compound & symmetry & functional & bulk modulus K [GPa] & experiment \\
\hline
HfIr2 & Fd-3m & LDA & 310 & - \\
Cu1 K1 O1 & I4/mmm & PBEsol & 34 & - \\
As2 Ga2 In1 Sb1 & P3m1 & MACE-MPA-0 (machine-learned potential) & 46 & - \\
F1 Rb1 & P6_3/mmc & MACE-MPA-0 (machine-learned potential) & 24 & F1 Rb1 (NaCl structure, Fm-3m): bulk modulus = 26.2 GPa (298 K, adiabatic) \\
Cl6 Cs1 Rb1 Sn1 & F-43m & PBE & 9 & - \\
O1 V1 & Pm-3m & PBEsol & 284 & - \\
Cu & Fm-3m & PBE & 139 & bulk modulus = 137 GPa \\
ordered PdGe0.25Si0.75 & Pm & SevenNet-l3i5 (machine-learned potential) & 146 & - \\